Simulation summary

We ran HSE12 on trigonal sodium aluminum sulfide NaAlS2 [P-3m1, trigonal] and found that its calculated smallest direct gap is 4.593 eV.
When MgSc2HfO6 [R-3] is calculated with r2SCAN-L, the hole mass (harmonic mean over directions) is 2.987 m_e.
We ran DFT-HSE06 on tetragonal NiK2Sr2O2Te2 [I4/mmm, tetragonal] (remark: not the ground state) and found that its formation energy is -1.47 eV/atom.
We ran DFT-r2SCAN on tetragonal tungsten zirconium titanium nitride WZr4TiN6 [P4mm, tetragonal] and found that its formation energy is -1.56 eV/atom.
When orthorhombic lead cadmium selenide PbCd4Se5 [Imm2, orthorhombic] ([100], [010] shear strain component = +5.4%) is calculated with DD-RSH-CAM+SOC, the calculated smallest direct gap is 2.393 eV.
We ran SCAN on HfZrSe3Te [P3m1] (-2.25% uniaxial strain along [1-100]) and found that its density of states within about 0.2 eV of the Fermi level is 0.164 states/eV per atom.
When tetragonal calcium tantalum oxide CaTaO3 [P4/mbm, tetragonal] is calculated with N12, the volume is 12.1 Å³/atom.
We ran DFT (LDA) on tetragonal intermetallic AgLaCoAl2 [P4/mmm, tetragonal] and found that its formation energy is -0.26 eV/atom.
When HfSi7 [Fm-3m] is calculated with OFR2, the density of states within about 0.2 eV of the Fermi level is 0.383 states/eV per atom.
When orthorhombic francium cesium iodide FrCs3I4 [Cmmm, orthorhombic] is calculated with DFT-HSE06, the calculated smallest direct gap is 4.771 eV.
When zinc-blende mercury telluride (under biaxial strain of +2.4% in the (001) plane, other dimensions fixed) is calculated with WC, the lowest optical phonon at the zone centre (negative if imaginary) is 117.9 cm⁻¹.
When orthorhombic intermetallic YZn2 [Imma, orthorhombic] is calculated with DFT-PBEsol, the transverse speed of sound in a polycrystal is 2.599 km/s and the elastic Debye temperature is 321.7 K.
We ran DFT-r2SCAN on tetragonal PbLaO2Br [I4mm, tetragonal] (under biaxial strain of +2% in the (001) plane, other dimensions fixed) (remark: without LO-TO splitting) and found that its highest zone-center phonon frequency is 417 cm-1.
We ran DFT-PBEsol on rhombohedral Al5As3Sb2 [R3m, rhombohedral] (same cell size and shape as Ga5As3Sb2) and found that its lowest optical phonon at the zone centre (negative if imaginary) is 39.11 cm⁻¹.
When monoclinic Al2GaN2P [Cm, monoclinic] ((100) plane strained biaxially by +1.2%) is calculated with B3LYP, the calculated smallest direct gap is 1.813 eV.
When fergusonite yttrium tantalate [C2/c, monoclinic] is calculated with DFT-r2SCAN, the volume is 12.3 Å³/atom. In the lab, YTaO4 (P2/c) shows a volume of 12.22 Å³/atom (diffraction).
When Cu2GeTe3 [Imm2] (+2% biaxial strain in the (010) plane, other dimensions held) is calculated with DFT-PBEsol (remark: without LO-TO splitting), the highest zone-center phonon frequency is 207 cm-1.
We ran DFT-PBEsol on cubic intermetallic MgScPtRh [F-43m, cubic] and found that its volume is 15.7 Å³/atom.
When orthorhombic silver cadmium gallium telluride AgCd2GaTe4 [Pmn21, orthorhombic] is calculated with MACE-MPA-0 (machine-learned potential), the lowest optical phonon at the zone centre (negative if imaginary) is 29.24 cm⁻¹.
When tetragonal sodium gallate [I-42d, tetragonal] ((100) plane strained biaxially by -2%) is calculated with DFT-PBEsol, the calculated smallest direct gap is 2.803 eV.
We ran HISS+SOC on LaYPd2 [P4/mmm] (on the lattice of LaYAg2) and found that its density of states within about 0.2 eV of the Fermi level is 0.639 states/eV per atom and its mean Fermi velocity is 5.787 10⁵ m/s.
We ran optPBE-vdW on orthorhombic tantalum tungsten molybdenum phosphide TaWMo2P4 [Amm2, orthorhombic] (remark: doubtful: it includes the strain energy of another functional's geometry) and found that its formation energy is -0.61 eV/atom.
We ran M05-2X on tetragonal cesium magnesium cadmium phosphide CsMg2Cd2P3 [P4mm, tetragonal] and found that its calculated band gap is 3.79 eV.
When orthorhombic SnCSi [Imm2, orthorhombic] is calculated with OFR2 (remark: doubtful: it includes the strain energy of another functional's geometry), the formation energy is 0.54 eV/atom.
When orthorhombic arsenic trifluoride [Pna21, orthorhombic] (under 4.5 GPa) is calculated with r2SCAN+D3(BJ), the longest distance from As to its first shell of neighbours is 1.761 Å.
When tetragonal aluminum phosphide [P42/mnm, tetragonal] (+1.5% uniaxial deformation along [001]) is calculated with DFT-PBEsol, the energy relative to the unstrained cell is 1.775 meV/atom and the uniaxial stress, positive in tension is 1.782 GPa.
We ran DFT-r2SCAN on orthorhombic Bi2Ti4Sb5As [Amm2, orthorhombic] ((010) plane strained biaxially by +2.4%) and found that its longest distance from Bi to its first shell of neighbours is 3.004 Å and its strain normal to the (010) plane is -1.419 %.
We ran DFT-PBEsol on monoclinic sodium gallium bromide NaGaBr3 [C2/m, monoclinic] (remark: doubtful) and found that its hole mass (harmonic mean over directions) is 1.534 m_e.
When monoclinic silver indium zirconium selenide AgInZrSe3 [P21/m, monoclinic] is calculated with r2SCAN0, the calculated band gap is 1.88 eV.
When rhombohedral lithium calcium silver chloride LiCa2AgCl6 [R3, rhombohedral] is calculated with DFT-r2SCAN (remark: without LO-TO splitting), the highest zone-center phonon frequency is 249 cm-1.
When monoclinic HgAg2SiSTe3 [Cm, monoclinic] is calculated with rev-vdW-DF2, the lowest optical phonon at the zone centre (negative if imaginary) is 19.63 cm⁻¹.
We ran MACE-MPA-0 (machine-learned potential) on Nb4AlSiC2 [P-6m2] and found that its volume is 14.4 Å³/atom.